Calculated properties

Within PBEsol+D3, MgO [Fm-3m] (+3% uniaxial strain along [111], other dimensions held) is found to have a harmonic average of the effective mass of holes over crystal directions of 0.841 mₑ. Within PBE+D3(BJ), monoclinic CrF2 [P2_1/c, #14] is found to have a highest spin moment of any atom of 3.057 μ_B. In experiments on it, the ordered moment is 3.96 μB (for Cr, 4.2 K). orthorhombic Na2PbSiO4 [Pmmm, #47] was studied in r2SCAN meta-GGA, where its mean density of states in a window of roughly ±0.2 eV centred on EF equals 0.185 states/eV per atom. Al3InP4 [P-43m] was studied in RPBE, where its theoretical E_gap equals 1.83 eV. Within GGA-PBEsol, Sr2TiSnO6 [Fm-3m] (-2% biaxial strain in the (001) plane) is found to have a volume per atom of 12.3 Å^3/atom. orthorhombic GaB3N2P2 [Pmm2, #25] (external pressure of 2 GPa) was studied in DFT-LDA, where its theoretical Eg^dir equals 1.178 eV. Within PBE+D3(BJ), ice VIII (H2O) [I4_1/amd, #141] (biaxially strained by -1% in the (001) plane) is found to have a strain energy Es of 0.521 meV per atom and an average in-plane stress (tensile positive) of -0.599 GPa. Within PBEsol+D3(BJ), zincblende CdSe [F-43m, #216] (external pressure of 4 GPa) is found to have a volume per atom of 25.6 Å^3/atom. When CdSe (P63mc) at ambient pressure is measured, the volume is 28.05 Å³/atom (diffraction). An isolated sheet of C (uniaxially strained in-plane by +2.25%, normal to a shortest lattice vector, remaining dimensions unchanged) was studied in DFT-LDA, where its strain energy Es equals 12.76 meV per atom and its uniaxial membrane stress (negative in compression) equals 7.848 N/m. hexagonal ZnIn2S4 [P6_3mc, #186] was studied in r²SCAN+rVV10, where its theoretical Eg^dir equals 0.534 eV. In experiments on it, the optical gap is 2.44 eV (hexagonal, powder, hydrothermal flower-like particles about 1 um across, approximate value, UV-vis diffuse reflectance). Within r2SCAN meta-GGA, trigonal In2GaN3 [P3m1, #156] is found to have a ΘD (elastic) of 428.1 K. orthorhombic Au3TaS2Te2 [Cmm2, #35] (biaxially strained by -1.6% in the (010) plane) was studied in r2SCAN meta-GGA, where its electron effective mass m* equals 0.26 mₑ. trigonal PbZnTe2 [P3m1, #156] was studied in HSE06@PBE, where its theoretical E_gap equals 1.08 eV. orthorhombic CrPbO4 [Cmmm, #65] (biaxially strained by -0.5% in the (001) plane) was studied in DFT-LDA, where its mean density of states in a window of roughly ±0.2 eV centred on EF equals 0.430 states/eV per atom, its spin polarisation near the Fermi level equals 93.59 % and its highest spin moment of any atom equals 1.857 μ_B. Within HSE06 hybrid DFT, orthorhombic Ca2ZrTiO6 [Pmm2, #25] is found to have a theoretical E_gap of 4.62 eV. CoNi2Sn6 [I4/mmm] (-2.4% biaxial strain in the (001) plane) was studied in GGA-PBEsol, where its lattice parameter a equals 4.255 Å, its lattice parameter c equals 18.89 Å, its crystal density equals 8.631 g/cm^3, its mean nearest-neighbour distance equals 2.636 Å, its minimum first-shell coordination distance d_min of Sn equals 2.630 Å and its longest Sn–X distance (X = first-shell neighbor) equals 3.176 Å. orthorhombic PdCo2B [Pnma, #62] was studied in GGA-PBEsol, where its enthalpy of formation equals -0.16 eV atom⁻¹. Within HSE06@PBE, tetragonal CdHgBr2I2 [P-4m2, #115] (biaxially strained by +3% in the (001) plane) is found to have a theoretical Eg^dir of 2.087 eV. Within GGA-PBEsol, trigonal Li2Ag4O3 [P-3m1, #164] (external pressure of 4 GPa) is found to have a mean density of states in a window of roughly ±0.2 eV centred on EF of 0.457 states/eV per atom. Sr2ZrSnO6 [P4/mcc] was studied in SevenNet-l3i5 (machine-learned potential), where its volume per atom equals 14.1 Å^3/atom. Heusler Ni2ZnGe (external pressure of 3 GPa) was studied in GGA-PBEsol, where its lattice parameter a equals 5.689 Å, its crystal density equals 9.214 g/cm^3 and its mean nearest-neighbour distance equals 2.463 Å. Within PET-MAD-S 1.6 (machine-learned potential), rhombohedral BiTe [R-3m, #166] (biaxially strained by +1.5% in the (0001) plane) (remark: doubtful: it relaxed to a cell whose proportions differ from the given one's by over 8%) is found to have a volume per atom of 33.6 Å^3/atom. As measured, unstrained BiTe (P-3m1) has a volume of 33.94 Å³/atom (diffraction). Within GGA-PBEsol, tetragonal GdRu2Ge2 [I4/mmm, #139] (biaxially strained by +1% in the (001) plane) is found to have a volume per atom of 17.7 Å^3/atom. Within PET-OMat-S (machine-learned potential), monoclinic Ge6SSe5 [C2/m, #12] is found to have an enthalpy of formation of -0.20 eV atom⁻¹. Within PBE+D3, tetragonal NaCuO [P4/mmm, #123] is found to have a maximum zone-centre phonon frequency ω_max of the modelled cell of 752.3 cm⁻¹. cubic Fe3Au [Pm-3m, #221] was studied in PET-OMat-S (machine-learned potential), where its enthalpy of formation equals 0.13 eV atom⁻¹. Within GGA-PBE, rhombohedral NaLiClI [R3m, #160] (external pressure of 2 GPa) is found to have a lattice parameter a of 4.047 Å, a lattice parameter c of 19.89 Å, a crystal density of 3.396 g/cm^3 and a mean nearest-neighbour distance of 2.774 Å. Within GGA-PBE, tetragonal TiMoRu2 [P4/mmm, #123] (+1% [001] uniaxial strain) is found to have a lattice parameter a of 2.979 Å, a lattice parameter c of 6.652 Å, a crystal density of 9.732 g/cm^3, a mean nearest-neighbour distance of 2.651 Å, a minimum first-shell coordination distance d_min of Mo of 2.754 Å and a longest Mo–X distance (X = first-shell neighbor) of 3.326 Å. Within PBE+D3(BJ), monoclinic W3NbSe2Te6 [Pm, #6] is found to have a mean density of states in a window of roughly ±0.4 eV centred on EF of 0.316 states/eV per atom. RhCo2Al6 [P4/mmm] (at 4 GPa) was studied in GGA-PBE, where its lattice parameter a equals 4.115 Å, its lattice parameter c equals 8.064 Å, its crystal density equals 4.654 g/cm^3, its mean nearest-neighbour distance equals 2.444 Å and its average distance from the Rh site to its 10 nearest neighbors equals 2.547 Å. An isolated sheet of HfSSe was studied in PW91, where its theoretical E_gap equals 0.86 eV. Within PET-MAD-S 1.6 (machine-learned potential), In5GaN6 [P3m1] (+1% uniaxial strain along [0001], other dimensions held) is found to have a strain energy Es of 1.169 meV per atom and a σ_uniaxial (tensile > 0) of 2.498 GPa.